Li3Nb3Mo4B20 (lithium niobium molybdenum boride) (Immm) was studied in DFT (r2SCAN), where its bulk modulus equals 265 GPa.
Cs3RbAu4 (Im-3m) was studied in hybrid DFT (HSE06), where its calculated bandgap equals 0.7 eV.
Within DFT (r2SCAN), Zr3MoN5 (zirconium molybdenum nitride) (P21/m) is found to have a largest atom-resolved magnetic moment of 0.90 μB and a μ_0M_s of 0.00 T.
intermetallic Ta4Mn (R-3m) was studied in DFT (r2SCAN), where its elastic shear modulus equals 54 GPa and its Young modulus equals 150 GPa.
Within r²SCAN+U, ZnFeInO4 (R3m) is found to have a volume per atom of 12 Å³/atom.
Within hybrid DFT (HSE06), Cr3CoB2 (chromium cobalt boride) (Fmm2) is found to have a calculated bandgap of 0.0 eV.
Ba2La2NbAs5 (barium lanthanum niobium arsenide) (P21/m) was studied in DFT (r2SCAN), where its calculated Eg^dir equals 0.46 eV.
Within r²SCAN+rVV10, Sc3ZrO5N (I212121) is found to have a volume per atom of 12 Å³/atom.
Within DFT (r2SCAN), CuZn2O3 (copper zinc oxide) (Pm) is found to have a net magnetic moment μ of 0.0 Bohr magnetons per atom.
Within r²SCAN+U, SrMn(CO3)2 (P21/m) is found to have an E_f of -2.2 eV per atom.
Within DFT (r2SCAN), intermetallic Mn6Pd5Al7 (P-62m) (remark: the magnetic order is undecided) is found to have a largest atom-resolved magnetic moment of 3.91 μB, a μ_0M_s of 1.02 T, an absolute spin polarisation at the Fermi level of 29 % and an energy of the lowest non-ferromagnetic order relative to the ferromagnetic state of 0.0 meV per magnetic atom.
NbCoB (niobium cobalt boride) (Cmcm) was studied in DFT (r2SCAN), where its net magnetic moment μ equals 0.4 Bohr magnetons per atom.
Within r²SCANh, NaUTaO6 (Pnma) is found to have a calculated Eg^dir of 3.05 eV, a calculated electronic band gap Eg with SOC included of 2.82 eV, a calculated density of 5.82 g/cm³ and an energy relative to the most stable decomposition products of 99 meV atom⁻¹.
The (110) surface of intermetallic CsBa3PbBi (Pmc21) was studied in r²SCAN+rVV10, where its surface energy σ equals 0.5 J/m2.
Within DFT (r2SCAN), NaTcO(AsO4) (Pna21) is found to have a largest atom-resolved magnetic moment of 1.50 μB, a μ_0M_s of 0.00 T and an energy of the lowest non-ferromagnetic order relative to the ferromagnetic state of -126 meV per magnetic atom.
Tb2Cu3Cr3Te6 (terbium copper chromium telluride) (P-3m1) was studied in DFT (r2SCAN), where its bulk modulus equals 53 GPa.
MnAlSi (manganese aluminum silicide) (P4/mmm) was studied in DFT (r2SCAN), where its E_f equals -0.2 eV per atom.
CoSnNbO6 (cobalt tin niobium oxide) (P42nm) was studied in r²SCAN+U+rVV10, where its net magnetic moment μ equals 0.0 Bohr magnetons per atom.
M-type hexaferrite CaFe12O19 was studied in r²SCAN+U, where its calculated density equals 4.88 g/cm³ and its energy relative to the most stable decomposition products equals 30 meV atom⁻¹.
Within DFT (r2SCAN), the (01-18) surface of intermetallic Ti4Mo2Fe7 (R-3m) is found to have a vacuum work function of 3.7 eV.
intermetallic V3W5Cu2 (P-1) was studied in DFT (r2SCAN) (remark: the magnetic order is undecided), where its largest atom-resolved magnetic moment equals 1.33 μB, its μ_0M_s equals 0.03 T and its absolute spin polarisation at the Fermi level equals 0.00 %.
barium bismuth oxide (Pm-3m) was studied in DFT (r2SCAN), where its volume per atom equals 17 Å³/atom. As measured, BaBiO3 (C2/m) has a volume of 16.42 Å³/atom (diffraction).
VMnC (P21212) was studied in DFT (r2SCAN), where its calculated density equals 6.27 g/cm³, its energy relative to the most stable decomposition products equals 139 meV atom⁻¹, its cohesive energy Ec equals 5.46 eV per atom and its N(EF) equals 0.62 per eV per atom.
Within DFT (PBEsol), Ta5SiC4 (P63/mmc) is found to have an E_f of -0.6 eV per atom.
YMnSiO5 (C2/c) was studied in DFT (r2SCAN), where its largest atom-resolved magnetic moment equals 3.13 μB, its μ_0M_s equals 0.00 T and its energy of the lowest non-ferromagnetic order relative to the ferromagnetic state equals -9 meV per magnetic atom.
Cu2Ta2Se5 (copper tantalum selenide) (P312) was studied in r²SCAN+rVV10, where its net magnetic moment μ equals 0.0 Bohr magnetons per atom.
BaCo2GeO6 (P-1) was studied in r²SCAN+U, where its E_f equals -1.9 eV per atom.
Within HSE06 fit to orders, BiRuO4 (bismuth ruthenium oxide) (C2/c) (transition: Néel) is found to have a mean-field Néel temperature T_N from HSE06 energy mapping of 406 K, a Curie-Weiss temperature from HSE06 energy mapping of -610 K, a HSE06 spin-wave bandwidth from exchange constants fitted to magnetic orderings of 71 meV and a magnon velocity from HSE06 energy mapping of 36.7 km/s.
Within DFT (r2SCAN), Pd2InF7 (P21/c) is found to have a calculated density of 5.92 g/cm³, an energy relative to the most stable decomposition products of 51 meV atom⁻¹ and a cohesive energy Ec of 3.59 eV per atom.
Within DFT (r2SCAN), La2GdScRuI5 (P1) is found to have an elastic shear modulus of 12 GPa and a Young modulus of 29 GPa.
The (01-13) surface of Li3LaAs2 (lithium lanthanum arsenide) (P-3m1) was studied in DFT (r2SCAN), where its surface energy σ equals 0.7 J/m2.
La2NiN3 (Immm) was studied in DFT (r2SCAN), where its calculated density equals 7.12 g/cm³, its cohesive energy Ec equals 5.50 eV per atom and its N(EF) equals 0.231 per eV per atom.